Simulation summary

r2SCAN predicts that Sc2AlN3 (Immm) (-0.5% uniaxial strain along [001]) has an average volume per atom of 10.4 A^3/atom. EAM (force field) gives face-centered cubic Pd ((110)-plane biaxial strain: +1.6%) an average volume per atom of 14.9 A^3/atom. Measurements on unstrained Pd (Fm-3m) find a volume of 14.75 Å³/atom (diffraction). HSE06 predicts that B2 MnPd (Pm-3m) (remark: not the ground state) has an average volume per atom of 15.6 A^3/atom. In the lab, MnPd (Pm-3m) shows a volume of 15.63 Å³/atom (diffraction). vdW-DF3-opt2 predicts that CdSnTe2 (No. 156) has an average volume per atom of 36.6 A^3/atom.